We ran PBEsol on Ga2BAl3N6 [#157] (under biaxial strain of +2% in the (0001) plane, other dimensions fixed) and found that its mean nearest-neighbor separation is 1.793 Å, its minimum first-shell coordination distance d_min of Ga is 1.961 Å and its maximum distance from Ga to its first-shell neighbors is 2.012 Å.
When D022 NbAl3 [I4/mmm] (+0.75% biaxial strain in the (001) plane) is calculated with PBEsol, the cell volume per atom is 15.9 Å3/atom.
We ran PBEsol on ordered Mg0.5Zn0.5O [#227] (remark: doubtful: it includes the strain energy of another functional's geometry) and found that its E − E(R-3m ordering) is 0.197 meV/atom.
We ran PET-OMat-S (machine-learned potential) on MoCrC2 [#194] (-0.5% (0001) biaxial strain) and found that its cell volume per atom is 9.3 Å3/atom.
When TaPt2Te6 [#12] (at 1.5 GPa) is calculated with r2SCAN+rVV10, the density of electronic states g(E) within roughly 0.2 eV on either side of the Fermi level is 0.444 states/eV per atom.
When NaLaZr2O6 [P4/mmm] is calculated with PBE, the bulk modulus B is 157 GPa.
When MgCu7S6Se2 [P3m1] is calculated with PBEsol, the E_f is -0.31 eV/atom.
When trigonal GST-147 is calculated with rev-vdW-DF2, the cell volume per atom is 31.6 Å3/atom.
We ran r²SCAN on In2NSb [#160] (under uniaxial strain of +1.5% in the [11-20] direction) and found that its average transverse strain is -0.508 %.
We ran PW91 on L21 MnCo2Ge and found that its density of electronic states g(E) within roughly 0.2 eV on either side of the Fermi level is 0.332 states/eV per atom, its average Fermi velocity is 4.959 10⁵ m/s, its spin polarization around the Fermi energy is 97.49 % and its maximum spin magnetic moment on a single atom is 2.964 Bohr magnetons. Experimentally, it has an ordered moment of 3.61 μB (for Mn, spin moment, neutron scattering).
When Pb2ZrSnO6 [#160] is calculated with SevenNet-0 (machine-learned potential), the E − E(P4mm) is -14.49 meV/atom.
We ran PBE+D3 on spinel silicon nitride (remark: doubtful: it includes the strain energy of another functional's geometry) and found that its E_f is -1.12 eV/atom. Experiment gives it a formation enthalpy of -776 kJ/mol (powder, oxide melt drop solution calorimetry).
When MoAg [#65] (under uniaxial strain of +2.4% in the [100] direction) is calculated with PBEsol, the lowest ω_opt(Γ) (< 0 if imaginary) is 97.32 cm^-1.
We ran Stillinger-Weber (force field) on CdZn3Se3Te [#8] (under uniaxial strain of -1.2% in the [010] direction) and found that its strain energy is 1.054 meV/atom and its σ (uniaxial, tension positive) is -1.117 GPa.
When Mo6TiPt [#200] is calculated with PET-OMAD-S (machine-learned potential), the E_f is -0.10 eV/atom.
We ran revTPSS on CaIn2 [#194] (-1.2% (0001) biaxial strain) and found that its density of electronic states g(E) within roughly 0.2 eV on either side of the Fermi level is 0.159 states/eV per atom.